First-principles data

formula  space group  system  method  remark  mean atomic volume [Å3/atom]  experiment
Rh1 V1  Cmmm  under uniaxial strain of -0.75% in the [010] direction  DFT-r2SCAN  -  13.4  unstrained Rh1 V1 (P4/mmm): volume 13.58 Å³/atom (diffraction)
Co2 Mn3 Ni7  Pmmm  -  DFT-PBEsol  -  10.6  -
Cd5 Hg1 S3 Se3  P3m1  -  DFT-PBEsol  -  26.6  -
Mo2 Se8 Sn1 Zr1  P2/m  at p = 1 GPa  GFN1-xTB (tight binding)  doubtful: it relaxed to a cell whose proportions differ from the given one's by over 8%  20.4  -